First-principles data

alpha-ferrous sulphate was studied in r2SCAN, where its volume equals 12 A^3/atom. In experiments on FeSO4 (Pnma), the volume is 11.81 Å³/atom (293 K, diffraction).